| formula | space group | system | theory | remark | formation energy from the elements [eV atom⁻¹] | experimental value |
|---|---|---|---|---|---|---|
| Zr2MoWGe4Si4 | Pmm2 | 1 + 1 superlattice | r2SCAN | - | -0.18 | - |
| AlGaNP | Pm, monoclinic | 2 + 2 superlattice | PBE | - | -0.41 | - |
| LaYCF | R-3m | 2 + 2 superlattice | PBEsol | - | -1.55 | - |
| CrN | P6_3/mmc, hexagonal | - | LDA | - | -0.98 | CrN (Fm-3m): formation enthalpy = -29.8 kcal/mol (298 K) |
| CrNi3 | Pmmn, orthorhombic | - | AM05 | not the ground state; doubtful | -0.03 | - |
| H2CaCdO2Cl2 | P3m1 | 2 + 2 superlattice | PBEsol | doubtful: it includes the strain energy of another functional's geometry | -1.67 | - |
| SrSO3 | P2_1/m, monoclinic | - | PBEsol | - | -2.28 | SrSO3 (phase not stated): formation enthalpy = -1177 kJ/mol (298 K) |
| Mn2NiCuSb2 | P-4m2, tetragonal | - | PBEsol | - | -0.02 | - |
| Pb4GeCSn2 | P-4m2, tetragonal | 3 + 3 superlattice | PBEsol | - | 0.68 | - |
| Hf4CN | P-421m | 2 + 2 superlattice | PBE | - | -0.97 | - |
| Be2YNbSiGe | P-3m1 | 2 + 2 superlattice | PET-OMAD-S (machine-learned potential) | - | -0.57 | - |
| ZrWSn2Se8 | C2/m, monoclinic | - | LDA | - | -0.52 | - |
| Ni2MnIn | Fm-3m | - | LDA | doubtful: it includes the strain energy of another functional's geometry | 0.00 | formation enthalpy = -98 kJ/mol, or -0.254 eV per atom (give or take 0.021, by direct reaction calorimetry) |
| ordered Ge0.5Si0.5O2 | P2_1, monoclinic | - | PBEsol | - | -2.19 | - |
| Ga4PAsBiSb | Cm, monoclinic | 1 + 1 superlattice | r2SCAN | - | -0.22 | - |
| FeNiB2 | Amm2, orthorhombic | - | PET-OMat-S (machine-learned potential) | - | -0.30 | - |